DFT results

NbB4 [#194] / HISS+SOC / cell volume per atom: 8.6 Å^3/atom
BiScS3 [#161], +1.6% strain along [1-100], no Poisson relaxation / DFT (r2SCAN) / calculated band gap Eg: 1.92 eV
Zr3Bi2 [R-3m] / DFT (PBEsol) (remark: without LO-TO splitting) / highest-frequency Γ mode without LO–TO splitting: 208 1/cm
Ag2AlYSr2Se6 [#8] / DFT (PBEsol) / cell volume per atom: 23.8 Å^3/atom
SnMgO3 [#11] / QSGW / calculated direct band gap: 5.207 eV
AlInSc2N4 [#6], under biaxial strain of +1% in the (010) plane / evGW@r2SCAN / calculated band gap Eg: 3.09 eV
LaCo2SnSi [I4mm] / PET-OMat-S (machine-learned potential) / modulus of rigidity (Hill average): 48.51 GPa / VRH-averaged elastic modulus E: 124.5 GPa / elastic stiffness coefficient c11: 163.1 GPa / elastic stiffness coefficient c12: 55.28 GPa / elastic stiffness coefficient c13: 79.49 GPa / elastic stiffness coefficient c33: 112.6 GPa
AlMn [#221], (110)-plane biaxial strain: +1.6%, cell clamped out of plane / r2SCAN+SOC / density of states within about 0.2 eV of the Fermi energy: 0.516 states/eV per atom / maximum local spin moment: 3.414 μ_B / maximum magnitude of the site-projected orbital moment: 0.011 μ_B [experiment: unstrained AlMn (τ, P4/mmm): ordered moment 1.94 μB (for Mn)]
4H-ZnS, uniaxial strain ε = +1% along [0001] / DFT (PBEsol) / energy difference ΔE with respect to the unstrained lattice: 0.512 meV/atom / σ_uniaxial (tensile > 0): 1.242 GPa
chalcopyrite NaPN2 [I-42d] / PET-OMat-S+D3(BJ) (machine-learned potential) / cell volume per atom: 10.7 Å^3/atom [experiment: volume 10.78 Å³/atom (diffraction)]
GaIn3P3As [#6], (001)-plane biaxial strain: -2.25%, cell clamped out of plane / DFT (PBEsol) (remark: without LO-TO splitting) / highest-frequency Γ mode without LO–TO splitting: 364 1/cm
CaPtNiGa2 [I-4m2] / DFT (r2SCAN) / density of states within about 0.2 eV of the Fermi energy: 0.470 states/eV per atom / orientationally averaged unscreened plasma frequency: 4.428 eV / unscreened plasma energy in the basal plane: 4.054 eV / free-carrier plasma energy in the c direction: 5.094 eV / ρ0λ averaged over transport directions: 14.62 10⁻¹⁶ Ω m² / in-plane ρλ product: 15.22 10⁻¹⁶ Ω m²
MgVO2 [C2/m], +1% uniaxial strain along [100] / DFT (PBEsol) / cell volume per atom: 9.3 Å^3/atom
Hf5Ti2C7 [#160] / B3LYP / B0: 159 GPa
Hf2CN4 [#164] / GW (G0W0@r2SCAN) / calculated band gap Eg: 3.60 eV
Tl2HSI [#99] / DFT-LDA / CBM effective mass: 0.31 m_0
SrCaBi2O6 [R3] / DFT (PBEsol) / hole conductivity effective mass (directional harmonic mean): 2.403 m_0 / modulus of rigidity (Hill average): 41.93 GPa / VRH-averaged elastic modulus E: 108.9 GPa / elastic stiffness coefficient c11: 169.0 GPa / elastic stiffness coefficient c12: 87.89 GPa / elastic stiffness coefficient c13: 57.83 GPa
TiAl2 [P6222] / hybrid DFT (HSE06) / calculated band gap Eg: 0.00 eV
LuYO3 [#62], under biaxial strain of +3% in the (001) plane / DFT (r2SCAN) / energy difference ΔE with respect to the unstrained lattice: 20.77 meV/atom / average of the two in-plane principal stresses (tension taken as positive): 7.906 GPa
SnBi12O20 [#197], uniaxial strain ε = -1.2% along [111] / hybrid DFT (HSE06) / calculated band gap Eg: 3.62 eV [experiment: unstrained SnBi12O20 (I23): band gap 2.86 eV (powder, 295 K, diffuse reflectance)]
ThNa2Br6 [#162] / r2SCAN+D3(BJ) / lowest ω_opt(Γ) (< 0 if imaginary): 29.58 1/cm
ReB2-type RuB2, uniaxial strain ε = +2% along [0001] / DFT (PBEsol) / lowest ω_opt(Γ) (< 0 if imaginary): 175.1 1/cm
Ag4AuSb [#10] / N12 / density of states within about 0.4 eV of the Fermi energy: 0.283 states/eV per atom
RaMgPH [P3m1], +0.5% biaxial strain in the (0001) plane / rVV10+SOC / lowest ω_opt(Γ) (< 0 if imaginary): 118.0 1/cm
MoPAs [#36] / MACE-MPA-0 (machine-learned potential) / cell volume per atom: 15.6 Å^3/atom
HfSrN2 [#166], cell parameters taken from CaHfN2 / DFT-LDA (remark: doubtful: the gap is so narrow that the bands may be crossed or inverted) / calculated band gap Eg: 0.13 eV
Sn3Pb6Si [R3m] / hybrid DFT (HSE06) / cell volume per atom: 37.3 Å^3/atom
AlZnPt2 [#123] / SevenNet-0 (machine-learned potential) / Debye characteristic temperature from elastic data: 164.4 K
hexagonal close-packed Mg / r2SCAN+D3(BJ) / in-plane ρλ product: 10.78 10⁻¹⁶ Ω m² / ρ0λ along c: 9.964 10⁻¹⁶ Ω m²
TiW2SiC4 [#156], under biaxial strain of -1% in the (0001) plane / DFT (r2SCAN) / out-of-plane strain ε⊥ for the (0001) orientation: 0.911 %
B2 AlRh [#221], under biaxial strain of +2% in the (111) plane / SCAN / cell volume per atom: 13.3 Å^3/atom
Se5S3 [P1] / HSE06+D3 / calculated band gap Eg: 2.46 eV